Simulation summary

MACE-MPA-0 (machine-learned potential) predicts that SiO2 in I41/amd, no. 141 has a volume of 20.4 Å³/atom. As measured, SiO2 (P3121) has a volume of 12.58 Å³/atom (diffraction).
r2SCAN gives CuNbO3 in P21/c a volume of 11.1 Å³/atom. Experimentally, CuNbO3 (C2/m) has a volume of 13.54 Å³/atom (diffraction).
PBEsol predicts that Na2Ba2UO2S4 in P-1, no. 2 (+4.5% biaxial strain parallel to (001)) has a volume of 23.9 Å³/atom. Experiment gives unstrained Na2Ba2UO2S4 (P-1) a volume of 22.92 Å³/atom (100 K, diffraction).
PBEsol predicts that RhCo2Ir2Al5 in P4/mmm, no. 123 has a volume of 12.5 Å³/atom.
PBEsol gives Hf2SiNi4Ge4 in Immm, no. 71 a volume of 14.6 Å³/atom.
PBEsol gives In3GaPAs3 in P3m1, no. 156 (+0.75% biaxial strain parallel to (0001)) a volume of 26.4 Å³/atom.
MACE-MPA-0 (machine-learned potential) predicts that Hf6VSb2 in P-62m, no. 189 has a volume of 21.2 Å³/atom.
PBEsol gives CrAu3 in Pm-3m, no. 221 (parallel spin alignment) a volume of 16.5 Å³/atom.